First-principles data

1. Li₂MgSnSe₄ (space group No. 82): MACE-MPA-0 (machine-learned potential) softest optical mode frequency at q = 0 (negative if unstable) 64.87 cm⁻¹
2. elemental chlorine (space group No. 64), external pressure of 1.5 GPa: vdW-DF-cx cell volume per atom 22.5 Å3/atom [measured: Cl (Cmce) at ambient pressure: volume 29.12 Å³/atom (160 K, diffraction)]
3. trichromium dicarbide (space group No. 63), (001) in-plane biaxial strain of +3%: r2SCAN near-Fermi-level density of states (DOS, window half-width ≈ 0.2 eV) 0.727 states/eV per atom, energy relative to the unstrained structure 26.88 meV/atom, average in-plane normal stress (+ tensile, − compressive) 15.59 GPa
4. Ca₂LuNi₇P₃ (space group No. 119): PBEsol softest optical mode frequency at q = 0 (negative if unstable) 77.43 cm⁻¹
5. KCaPO₄ (space group No. 14): r2SCAN (remark: without LO-TO splitting) highest Γ-point phonon frequency 1125 cm⁻¹
6. TaTiCo₂ (space group No. 123), uniaxial strain ε = -1.5% along [001]: r2SCAN near-Fermi-level density of states (DOS, window half-width ≈ 0.2 eV) 1.227 states/eV per atom, average vF 3.225 10⁵ m/s, energy relative to the unstrained structure 0.831 meV/atom, uniaxial normal stress (compression negative) -2.154 GPa
7. MnCu₄In₃ (space group No. 156): PET-OMat-S (machine-learned potential) (remark: without LO-TO splitting) highest Γ-point phonon frequency 226 cm⁻¹
8. potassium trichloronickelate(II) (space group No. 221): SevenNet-l3i5 (machine-learned potential) (remark: not the ground state) K0 38 GPa
9. CoNiAl₃ (space group No. 44): PBEsol cell volume per atom 12.9 Å3/atom
10. Ca₂Ir₄InGe₃ (space group No. 115), uniaxial strain ε = -1.2% along [001]: HISS near-Fermi-level density of states (DOS, window half-width ≈ 0.2 eV) 0.306 states/eV per atom, energy relative to the unstrained structure 0.470 meV/atom, uniaxial normal stress (compression negative) -1.075 GPa
11. SnGe₂O₆ (space group No. 162): r2SCAN K0 232 GPa
12. BaLi₄Sb₂ (space group No. 166), +4.5% shear deformation between [0001] and [11-20]: PBEsol strong-absorption edge at α = 10 × 10⁴ cm⁻¹ 1.486 eV, reflectivity at 589 nm 38.46 %, real refractive index (589 nm) 3.704, extinction coefficient at 589 nm 1.396, real refractive index (193 nm) 0.823, extinction coefficient at 193 nm 1.793